Computed values

calcium perchlorate [I-4] by DFT (r2SCAN) -> density 2.80 g/cm^3, energy above the convex hull of competing phases 130 meV/atom, energy of cohesion 3.13 eV atom⁻¹; vs measured: Ca(ClO4)2 (Pbca): density = 2.65 g/cm³ (298 K)
MgMn₂Ni₄Sn [P4/mmm] by DFT (r2SCAN) -> total magnetic moment per atom 1.23 μB per atom
Tl₂Hg₂PdCl₈ [C2/m] by hybrid DFT (HSE06) -> calculated minimum direct energy gap 3.12 eV
strontium pyrotantalate [Cmcm] by hybrid DFT (HSE06) -> calculated band gap 4.50 eV; vs measured: band gap = 4.5 eV
SmZrSb [I4/mmm] by the Hubbard-I limit (on PBEsol, with multiplets scaled to measurement) -> unoccupied 4f level position (EF = 0) 0.85 eV, mean lanthanide oxidation state in the Hubbard-I limit 3
Fe₂NiPd [Pmmm] by DFT (r2SCAN) -> total magnetic moment per atom 1.76 μB per atom
lithium nitride [R3m] by hybrid DFT (HSE06) -> calculated band gap 2.49 eV; vs measured: Li3N (P6/mmm): band gap = 2.2 eV (300 K)
La₂Ni₂O₅ [Cmmm] by r2SCAN+U -> largest local moment 1.52 Bohr magnetons, μ_0M_s 0.00 T, energy change from FM to the most stable non-FM ordering -169 meV per magnetic atom
NiF3 [R-3], transition: Curie by r2SCAN linear response, Monte Carlo -> Curie point from linear-response theory 71 K
Rb₂CrCl₅ [I4mm] by r2SCAN+rVV10 -> density 2.82 g/cm^3, energy above the convex hull of competing phases 74 meV/atom, energy of cohesion 3.43 eV atom⁻¹
Cr₂Mn₃Ni₉P₇ [P-6] by DFT (r2SCAN) -> formation energy per atom -0.50 eV atom⁻¹
Y₄Zr₃O₁₂ [R3] by DFT (r2SCAN) -> density 5.50 g/cm^3, energy above the convex hull of competing phases 36 meV/atom, energy of cohesion 7.37 eV atom⁻¹